ZnCdCa$_{2}$Se$_{4}$ (Amm2, orthorhombic); r2SCAN meta-GGA; mean atomic volume: 30.3 Å³/atom
NbSeS (P3m1, trigonal); rev-vdW-DF2; mean atomic volume: 20.2 Å³/atom
BaV4O9 (Pmmn); GGA-PBEsol; mean atomic volume: 11.7 Å³/atom [experiment: BaV4O9 (P2/c): volume = 11.73 Å³/atom (250 K, diffraction)]
Bi$_{4}$La$_{5}$As (Immm, orthorhombic); GGA-PBEsol; mean atomic volume: 33.8 Å³/atom
PuCo3 (R-3m); GGA-PBEsol (remark: doubtful); mean atomic volume: 13.3 Å³/atom
La2MnC2 (#139); MACE-MPA-0 (machine-learned potential); mean atomic volume: 19.9 Å³/atom
Zn$_{3}$MgCd$_{2}$S$_{6}$ (Pm, monoclinic); PET-OMat-S (machine-learned potential); mean atomic volume: 22.6 Å³/atom
MgMnIrPt (F-43m); HSEsol (remark: not the ground state); mean atomic volume: 14.5 Å³/atom
GeTeF6 (R-3), at 15 GPa; GGA-PBEsol; mean atomic volume: 12.4 Å³/atom
α-MoB$_{2}$ (P6/mmm, hexagonal); HSE06 hybrid DFT; mean atomic volume: 8.6 Å³/atom [experiment: volume = 8.27 Å³/atom (diffraction)]
ordered Cd$_{0.75}$Hg$_{0.25}$S (R3m, rhombohedral), (11$\bar{2}$0) biaxial strain, ε = +2%; GGA-PBEsol; mean atomic volume: 25.5 Å³/atom
Mn$_{2}$Pd$_{3}$Fe$_{3}$ (Pmmm, orthorhombic), (001) biaxial strain, ε = -1.6%; GGA-PBEsol (remark: not the ground state); mean atomic volume: 13.1 Å³/atom